Computed values

compound  space group  case  functional  remark  result  measured
ordered Ge₀.₂Sn₀.₈  C2/m  arsenic atom occupying a tin lattice site (site 3 of 4), 1 in every 24 substituted  r²SCAN  -  electronic density of states near the Fermi level (within about 0.4 eV) 0.131 states/eV per atom  -
NbS₂  I4₁/amd  (001) surface plane, 9.5 Å slab  GGA-PBEsol  -  mean nearest-neighbor separation 2.386 Å; geometric slab thickness excluding atomic radii 7.486 Å; minimum distance between any two atoms 2.315 Å  -
AlRbO₂  Pna2₁  (010) surface plane, 4.0 Å slab  HSE06@PBE  -  theoretical band-gap energy 3.77 eV  -
MoW₂Si₆  C2/m  -  MACE-MPA-0 (machine-learned potential)  -  compression modulus 289 GPa  -
ZrO2  Pca21  (100) surface, 7.9 Å film  GGA-PBEsol  -  conduction band minimum below the vacuum level 3.74 eV  ZrO2 (phase not stated): electron affinity = 2.5 eV
WTi  Cmmm  (010) surface plane, 9.1 Å slab  GGA-PBE  -  specific surface energy 2.43 J m⁻²  -
Mo2STe3  Pmc21  sheet, 2 layers  rev-vdW-DF2  doubtful  conduction band minimum below the vacuum level 3.87 eV  -
zincblende AlP  -  (110) surface plane, 7.7 Å slab  GGA-PBEsol  -  theoretical band-gap energy 1.31 eV  bulk AlP (cubic, F-43m): band gap = 2.42 eV
CaZn2Sb2  P-3m1  -  MACE-MPA-0 (machine-learned potential)  -  V/N 26.3 Å3/atom  volume = 25.50 Å³/atom (diffraction)
GeBi2Te4  R3m  sheet, 2 layers  rVV10  -  cleavage energy 0.50 J m⁻²  -
Si₆Sn₃Ge₂C  P3  -  GGA-PBEsol  -  V/N 21.4 Å3/atom  -
ordered InAs₀.₅Sb₀.₅  R3̄m  (112̄0) surface plane, 4.1 Å slab  MACE-MPA-0 (machine-learned potential)  -  specific surface energy 0.29 J m⁻²  -